Calculated properties

Within PBEsol, LaAlSn in P-6m2 is found to have a mean atomic volume of 26 Å^3/atom.
3R-WSe2 in R3m was studied in rVV10, where its mean atomic volume equals 21 Å^3/atom. Experimentally, WSe2 (P63/mmc) has a volume of 20.26 Å³/atom (diffraction).
ordered PbS0.8Te0.2 in I-4m2, No. 119 was studied in PBEsol, where its mean atomic volume equals 37 Å^3/atom.
MgNbVO2F8 in Cm, No. 8 was studied in SevenNet-l3i5+D3(BJ) (machine-learned potential), where its mean atomic volume equals 15 Å^3/atom.
the Pd-In compound Pd7In in I4/mmm, No. 139 was studied in HSE06, where its mean atomic volume equals 15 Å^3/atom.
barium bismuth oxide (BaBi2O4) in R-3m, No. 166 was studied in rVV10, where its mean atomic volume equals 21 Å^3/atom.
Mg4CdZnO6 in P2/m was studied in PBEsol+D3(BJ), where its mean atomic volume equals 10 Å^3/atom.
Within PET-OMAD-S (machine-learned potential), VTiSiC3 in P3m1, No. 156 is found to have a mean atomic volume of 12 Å^3/atom.
Within SevenNet-l3i5 (machine-learned potential), rhodium copper telluride (RhCuTe4) in P2/m, No. 10 (under uniaxial strain of -1.6% in the [100] direction) is found to have a mean atomic volume of 25 Å^3/atom.
ordered Sn0.6Ge0.2Si0.2 in R3m, No. 160 was studied in LDA, where its mean atomic volume equals 28 Å^3/atom.
Within MS2, K3Ag3Sb2 in R-3m is found to have a mean atomic volume of 31 Å^3/atom.
GdScO2 in R-3m was studied in SCAN+rVV10, where its mean atomic volume equals 17 Å^3/atom.